Calculated properties

With DFT-PBEsol, we obtain for HfO2 (P42/nmc) (-3% biaxial strain in the (001) plane) a frequency of the lowest Γ-point optical mode (negative values denote imaginary frequencies) of 117.6 1/cm and a mean electronic dielectric constant ε∞ of 5.134. As measured, unstrained HfO2 (phase not stated) has an electronic permittivity of 4 (from refractive index squared).
Calculations on face-centered cubic Mo with DFT-PBEsol yield a volume per atom of 15.7 Å^3/atom. As measured, Mo (Im-3m) has a volume of 15.58 Å³/atom (diffraction).
With PET-OMAD-S (machine-learned potential), we obtain for Ca2InSb (Amm2) a bulk modulus B0 of 38 GPa.
With MEAM (force field), we obtain for hcp Ni (uniaxial strain ε = -1.6% along [1-100]) (remark: without LO-TO splitting) an ω_max(Γ) of 309 1/cm.
With rev-vdW-DF2, we obtain for ordered Ge0.5Sn0.5O (No. 129) (under 2 GPa) a relative volume change of -5.065 %.
Calculations on SnMnCu2Se4 (No. 42) with DFT-PBEsol yield a total magnetic moment per atom of 0.59 Bohr magnetons per atom.
Calculations on ZnSnS2 (No. 160) (biaxially strained by +2.4% in the (0001) plane, cell otherwise fixed) with rev-vdW-DF2 yield an energy relative to the unstrained structure of 8.816 meV per atom.
With PET-MAD-S 1.6+D3(BJ) (machine-learned potential), we obtain for GaIn4PSb4 (No. 8) ((010)-plane biaxial strain: -2%) an energy relative to the unstrained structure of 7.615 meV per atom and a mean in-plane stress (negative in compression) of -1.986 GPa.
With MACE-MPA-0 (machine-learned potential), we obtain for CuNiCo2 (No. 8) a frequency of the lowest Γ-point optical mode (negative values denote imaginary frequencies) of 127.2 1/cm.
With PET-OMat-S (machine-learned potential), we obtain for HgPbSeTe (No. 25) (remark: without LO-TO splitting) an ω_max(Γ) of 125 1/cm.
With DFT-PBEsol, we obtain for GaSb-I a Hill shear modulus of 30.34 GPa, a VRH Young's modulus of 75.84 GPa, a single-crystal elastic constant C11 of 79.48 GPa, a single-crystal elastic constant C12 of 36.00 GPa, a single-crystal elastic constant C44 of 37.93 GPa and a ν_VRH of 0.250. Experiment gives it a shear modulus of 34.2 GPa (isotropic average of measured elastic constants), a Young's modulus of 76 GPa (cubic, 298 K), a C11 of 88.4 GPa (cubic, single crystal), a C12 of 40.23 GPa (cubic), a C44 of 43.16 GPa (single crystal, 298 K) and a Poisson's ratio of 0.31 (zincblende).
Calculations on ordered GeS0.5Se0.5 (No. 123) with PW91 yield a volume per atom of 22.2 Å^3/atom.